Computed values

Sb substituting for V in MgVO3 (space group Cmcm) (1 in 6) was studied in HISS (remark: doubtful), where its theoretical widest gap near the Fermi level equals 2.847 eV.
Within BEEF-vdW, orthorhombic Sr8Cu7Pd intermetallic (space group Amm2) (close pair) is found to have a density of states within about 0.4 eV of the Fermi level of 0.597 states/eV per atom.
The (100) facet of tetragonal Mg2Rh2Si (magnesium rhodium silicide) (space group P4/mbm) (6.1 Å film) was studied in PBEsol, where its surface energy equals 1.98 J/m2.
Within vdW-DF-cx, orthorhombic Pd6AgAlGa intermetallic (space group Fmm2) (remark: doubtful: it includes the strain energy of another functional's geometry) is found to have an energy of mixing from Pd6AgAl2 and Pd6AgGa2 in the Fmmm structure of 0.135 meV/atom.
A neutral B interstitial defect (B_i) in triclinic Ag4Al3 intermetallic (space group P1) (28-atom cell) was studied in r2SCAN, where its density of states within about 0.4 eV of the Fermi level equals 0.270 states/eV per atom.
The (001) facet of tetragonal Ba2VS4 (barium vanadium sulfide) (space group I4/mmm) (15.6 Å film) was studied in PBEsol, where its surface energy equals 0.33 J/m2.
Within r²SCAN+SOC, the (11-20) facet of rhombohedral RbAlSbH (space group R3m) (17.5 Å film) is found to have an ionization energy of 3.73 eV.
The (10-10) facet of trigonal V2W intermetallic (space group P-3m1) (3.7 Å film) was studied in LDA, where its work function equals 4.49 eV.
The (010) surface of MgCd2S3 (space group Cmc21) (3.5 Å film) was studied in r2SCAN, where its surface energy equals 0.40 J/m2.
Within r²SCAN+SOC, tetragonal LaUAs2 (lanthanum uranium arsenide) (space group P4/mmm) is found to have a density of states within about 0.4 eV of the Fermi level of 1.330 states/eV per atom.
Al on the Ni site (Al_Ni) in tetragonal FePt2Ni intermetallic (space group P4/mmm) (1 in 8) was studied in HISS (remark: doubtful: the run may have ended in a false, metastable or unconverged electronic or spin state), where its density of states within about 0.4 eV of the Fermi level equals 0.204 states/eV per atom, its spin polarisation near the Fermi level equals -13.32 %, its net spin moment of the cell equals 41.44 μB and its largest spin moment on one atom equals 3.768 μB.
O on the N site (O_N) in rhombohedral Hf4MoC3N2 (space group R-3m) (1 in 6) was studied in MS-PBEl, where its density of states within about 0.4 eV of the Fermi level equals 0.255 states/eV per atom.
Within HSE06, the neutral Zr vacancy (V_Zr) in cubic ZrCoNiZn intermetallic (space group F-43m) (32-atom cell, from the pure elements) (remark: doubtful: it includes the strain energy of another functional's geometry) is found to have a formation energy of 3.20 eV.
Within r2SCAN, the neutral Sn vacancy (V_Sn) (next to 4 S) in tetragonal ZrSnSe2S2 (space group P-4) (24-atom cell, from the pure elements) is found to have a formation energy of 3.35 eV.
The (10-10) facet of rhombohedral PtAl4Si (platinum aluminum silicide) (space group R-3m) (3.7 Å film) was studied in optB88-vdW (remark: doubtful: it includes the strain energy of another functional's geometry), where its surface energy equals 1.32 J/m2.
Within r²SCAN+rVV10, Ni substituting for Cu in SrCu2O4 (space group I41/a) (1 in 8) is found to have a net spin moment of the cell of 1 μB and a largest spin moment on one atom of 0.755 μB.
The neutral In vacancy (V_In) in hexagonal Mg2Ni3In intermetallic (space group P6_3/mmc) (36-atom cell) was studied in PBEsol, where its density of states within about 0.4 eV of the Fermi level equals 0.789 states/eV per atom.
Within PET-OMat-S (machine-learned potential), monoclinic CaZnP (calcium zinc phosphide) (space group C2/m) is found to have a volume of 21.5 Å³/atom.
A neutral He interstitial in RbSnCl2I (space group P-1) (30-atom cell, from the pure elements) was studied in PET-OMat-S (machine-learned potential), where its formation energy equals 0.18 eV.
Within PBEsol, the (11-20) surface of SrSnO3 (space group R-3c) (5.8 Å film) is found to have an ionization energy of 5.62 eV. Experimentally, SrSnO3 (Pnma) has an ionisation energy of 8.024 eV (film, 11 nm, in situ UPS).
trigonal Mn2PtNi9 intermetallic (space group P-3m1) was studied in PBEsol, where its elastic constant C13 equals 112.2 GPa, its elastic constant C33 equals 393.0 GPa, its elastic constant C44 equals 82.60 GPa, its largest spin moment on one atom equals 3.205 μB, its Poisson's ratio (Hill average) equals 0.295 and its longitudinal speed of sound in a polycrystal equals 5.740 km/s.
rhombohedral YLuO3 (yttrium lutetium oxide) (space group R-3) was studied in DD-r²SCANH, where its theoretical widest gap near the Fermi level equals 7.101 eV and its theoretical gap between filled and empty levels equals 7.101 eV.
cubic PuSb (plutonium antimonide) (space group Fm-3m) was studied in PBEsol, where its lattice constant a equals 6.156 Å. As measured, it has a = 6.24 Å.
A neutral F interstitial defect (F_i) in rhombohedral MgCd5S6 (magnesium cadmium sulfide) (space group R3) (24-atom cell, from the pure elements) was studied in PBEsol, where its formation energy equals -1.59 eV.
Within PBEsol, the (100) facet of orthorhombic CsAgSe4 (cesium silver selenide) (space group P2_12_12_1) (8.6 Å film) is found to have an ionization energy of 4.33 eV.
rhombohedral SnGe3 (tin germanide) (space group R-3m) was studied in r2SCAN, where its density of states within about 0.4 eV of the Fermi level equals 0.055 states/eV per atom.
Within HSE06, rhombohedral Na3CrH6 (sodium chromium hydride) (space group R-3) is found to have a theoretical widest gap near the Fermi level of 4.702 eV, a theoretical gap between filled and empty levels of 4.702 eV and a largest spin moment on one atom of 2.352 μB.
A sheet of Mo3S2Se4 was studied in BLYP (remark: doubtful), where its ionization energy equals 5.10 eV.
The (110) facet of cubic ZrFeRhGa intermetallic (space group F-43m) (8.6 Å film) was studied in PBEsol+DMFT, where its largest lasting moment of a d shell in the paramagnet equals 1.703 μB, its largest instantaneous moment of a d shell equals 2.286 μB and its mass enhancement of the quasiparticles equals 2.434.
Within PET-OMAD-S (machine-learned potential), As on the Te site (As_Te) (site 1 of 2) in triclinic Sn2S3Te (space group P1) (1 in 4) (remark: doubtful: it includes the strain energy of another functional's geometry) is found to have a substitution energy of 0.67 eV.
The (101) facet of tetragonal hafnium(IV) oxide (8.8 Å film) was studied in GW (G0W0 from r²SCAN), where its theoretical smallest direct gap equals 6.831 eV. As measured, bulk HfO2 (monoclinic, P21/c) has a smallest direct gap of 5.61 eV (powder, 300 K, diffuse reflectance).
Within BEEF-vdW, a (100)-cut slab of RhPd4Ni4 intermetallic (about 8 Å thick (on the ordered crystal's own axes), with Au for the outermost Ni) is found to have a net magnetic moment of 0.43 μB/atom.